DFT results

* CoSn₃ (space group Cmce, no. 64): r²SCAN volume per atom 21 A^3/atom
* ZrTi₃N₄ (space group Cmmm, no. 65): GGA-PBEsol volume per atom 10 A^3/atom
* LiNi₆Si₄ (space group P-6m2, no. 187): r²SCAN volume per atom 12 A^3/atom
* 2H delafossite silver cobalt oxide: r2SCAN+U+rVV10 volume per atom 11 A^3/atom
* Zn3W2O9 (space group P21/m): HSE06 volume per atom 15 A^3/atom
* FeZn (space group P4/mmm): r²SCAN volume per atom 13 A^3/atom
* ScSbS₃ (space group Pnma, no. 62): r²SCAN volume per atom 24 A^3/atom
* pyrochlore samarium dititanate: r2SCAN+rVV10 volume per atom 12 A^3/atom
* enargite (Cu₃AsS₄): r²SCAN volume per atom 18 A^3/atom; vs experiment: volume 18.27 Å³/atom (diffraction)
* SrAgAsO₄ (space group P2₁, no. 4): HSE06 volume per atom 15 A^3/atom
* Ba₇Sr₈SbO₂(O₂)₁₅ (space group P1, no. 1): r2SCAN0 volume per atom 15 A^3/atom
* Ti₆Nb₁₇MoO₃₆ (space group P1, no. 1): r²SCAN volume per atom 13 A^3/atom
* Cu₂HgGeTeSe₃ (space group Cm, no. 8): HSE06 volume per atom 25 A^3/atom
* Sc₆TcPd₅ (space group Cmmm, no. 65): r²SCAN volume per atom 18 A^3/atom
* Hf6N (space group P-31c): r²SCAN volume per atom 20 A^3/atom
* Ca₂MgP₂ (space group Cmc2₁, no. 36): r²SCAN volume per atom 24 A^3/atom
* NbRu (space group Immm, no. 71), spin polarisation off: r²SCAN volume per atom 16 A^3/atom; vs experiment: NbRu (P4/mmm): volume 15.21 Å³/atom (diffraction)
* Ca₃Pd₃In (space group Cmcm, no. 63): r²SCAN volume per atom 23 A^3/atom
* Cr₁₂P₇ (space group P-6, no. 174): r2SCAN+rVV10 volume per atom 13 A^3/atom
* MgHgSi₂P₄ (space group I-4, no. 82): r²SCAN volume per atom 21 A^3/atom
* La16MoPd15Sb32 (space group I-42m): r2SCAN+rVV10 volume per atom 26 A^3/atom
* Ag₂HgGeTeSe₃ (space group Cm, no. 8): r²SCAN volume per atom 28 A^3/atom
* Ba₁₆Mn₇CrO₃₂ (space group C2/m, no. 12): r2SCAN+U volume per atom 15 A^3/atom
* SrCuIn₄ (space group Cmcm, no. 63): r²SCAN volume per atom 24 A^3/atom